compound	symmetry	case	functional	remark	result	observed
Ti2Zn3Sn	Immm	-	r2SCAN	-	volume 16.1 Å3/atom	-
Sn₂Se₇	P3̄1m, trigonal	spin-restricted	r²SCAN+rVV10	-	volume 25.7 Å3/atom	-
Ca₂SnI₃	P3m1, trigonal	-	r²SCAN+rVV10	-	volume 37.7 Å3/atom	-
Li₂Ni₅MnO₈	Immm, orthorhombic	-	r²SCAN+U	-	ΔE_f -1.57 eV atom⁻¹	-
ramsdellite MnO2	Pnma	-	r²SCAN+U	-	volume 10.0 Å3/atom	volume 9.87 Å³/atom (diffraction)
Li₂Zr₂TaN₅	C2, monoclinic	-	r2SCAN	-	volume 11.1 Å3/atom	-
BaNi₂HfO₆	Pmma, orthorhombic	-	r²SCAN+U	the magnetic order is undecided	magnetic moment 0.20 μ_B/atom	-
Fe₄Ir₃Ga	P6̄m2, hexagonal	-	r2SCAN	-	compression modulus 202 GPa	-
Fe₃GaC	R3̄m, rhombohedral	-	r2SCAN	-	magnetic moment 0.00 μ_B/atom	-
Li₃WO₄(OH)	P1̄, triclinic	-	HSE06	-	theoretical bandgap energy 5.30 eV	-
SrSn₈	P3̄m1, trigonal	-	r²SCAN+rVV10	-	shear modulus 24 GPa; Young's modulus E 60 GPa	-
BiRhRuO₆	P3̄1m, trigonal	-	r²SCAN+rVV10	the magnetic order is undecided	magnetic moment 0.11 μ_B/atom	-